- Be4MgTe5 (#119), lattice parameters set to Be4CdTe5 values: HSE06 threshold energy for strong absorption (10 per micrometer) 4.197 eV, reflectance (589 nm) 20.58 %, n(589 nm) 2.661, optical extinction coefficient at a wavelength of 589 nm 0.000, n(193 nm) 2.157, optical extinction coefficient at a wavelength of 193 nm 3.104
- LuBiC3N6 (R3), -1% biaxial strain in the (0001) plane: r²SCAN average volume per atom 16.0 Å3/atom
- HgSe (#154), uniaxially strained by +2.4% along [1-100]: PBEsol average volume per atom 25.7 Å3/atom [measured: unstrained HgSe (F-43m): volume = 28.15 Å³/atom (diffraction)]
- Hf2Pt3SSe9 (#8): r2SCAN+D3(BJ) average electron effective mass 0.66 m_0
- CaMgCu2P2 (#164): MACE-MPA-0 (machine-learned potential) average volume per atom 16.9 Å3/atom
- Hg3Zn5S6Te2 (#156), uniaxially strained by +1% along [0001]: MACE-MPA-0 (machine-learned potential) elastic strain energy 0.608 meV per atom, σ_uniaxial (tensile > 0) 0.784 GPa
- Ti8Ru3Pd (#123): LDA N(E) within ~0.4 eV of EF 0.906 states/eV per atom
- Ge6SSe3Te2 (#156): HSE06 average electron effective mass 0.25 m_0
- C8H6N2O2Se4 (P-1), +0.8% biaxial strain in the (100) plane: PET-OMAD-S+D3(BJ) (machine-learned potential) average volume per atom 11.9 Å3/atom
- Ti2Nb2C3 (#166): PBEsol heat of formation -0.71 eV atom⁻¹
- BaRu2SiP (#107), uniaxially strained by -3% along [001]: OFR2 N(E) within ~0.2 eV of EF 0.399 states/eV per atom, elastic strain energy 3.527 meV per atom, σ_uniaxial (tensile > 0) -1.911 GPa
- Ag2Sb2MnS6 (#12): r²SCAN N(E) within ~0.4 eV of EF 0.362 states/eV per atom, spin polarisation in the vicinity of the Fermi level 29.43 %, arithmetic mean of the Voigt and Reuss shear moduli 23.11 GPa, VRH Young's modulus 60.95 GPa, maximum local spin moment 4.340 μ_B, Poisson's ratio from the Hill-averaged bulk and shear moduli 0.319
- Zr3TaNb8 (#160): r²SCAN average volume per atom 19.7 Å3/atom
- Ag7In (Pmmm): LAK heat of formation 0.00 eV atom⁻¹
- B2 IrAl, uniaxially strained by +3% along [110]: r²SCAN average vF 3.892 10⁵ m/s, elastic strain energy 12.67 meV per atom, σ_uniaxial (tensile > 0) 9.736 GPa
- Ti5Cu7 (#164): PBEsol heat of formation -0.03 eV atom⁻¹